We ran AM05 on TiMo3 (Immm) and found that its E_f is -0.14 eV/atom.
We ran hybrid DFT (HSE06) on In2PBi (I-42d) and found that its E_f is -0.16 eV/atom.
When Zr6Al3CN2 (C2/m) is calculated with hybrid DFT (HSE06), the E_f is -1.04 eV/atom.
When Ti3Ag5 (Amm2) is calculated with SevenNet-l3i5 (machine-learned potential), the E_f is 0.07 eV/atom.
We ran DFT (PBEsol) on ScHfAu2 (Fm-3m) and found that its E_f is -0.63 eV/atom.
We ran DFT (r2SCAN) on Ti3MoIr2 (Cmmm) and found that its E_f is -0.82 eV/atom.
As measured, Cu3AsSe4 (I-42m) has a formation enthalpy of -150 kJ/mol, or -0.19 eV per atom (at 298 K, by electromotive force measurements). When Cu3AsSe4 (P-43m) is calculated with DFT (LDA), the E_f is -0.12 eV/atom.
When CuHg2AlS4 (I-42m) is calculated with DFT (PBEsol), the E_f is -0.51 eV/atom.
When Na2MgI4 (I4/mmm) is calculated with PET-MAD-S 1.6 (machine-learned potential), the E_f is -1.36 eV/atom.
We ran MACE-MPA-0 (machine-learned potential) on LiScO2 (I-42d) and found that its E_f is -2.97 eV/atom.
We ran DFT (r2SCAN) on TiCu2Al (P63/mmc) and found that its E_f is -0.29 eV/atom.
We ran mBEEF on Li2AuCoO4 (Pm) (remark: doubtful: it includes the strain energy of another functional's geometry) and found that its E_f is -1.26 eV/atom.
We ran PET-OMat-S (machine-learned potential) on MnFeZnAl3 (I4/mmm) (remark: doubtful: it relaxed to a cell whose proportions differ from the given one's by over 8%) and found that its E_f is -0.18 eV/atom.
We ran rSCAN on Ti3InAl2 (P4/mmm) (remark: doubtful: it includes the strain energy of another functional's geometry) and found that its E_f is -0.39 eV/atom.
We ran PET-OMat-S (machine-learned potential) on IrAg5 (Cmmm) and found that its E_f is 0.24 eV/atom.
When NbWSSe3 (P3m1) is calculated with optPBE-vdW, the E_f is -0.77 eV/atom.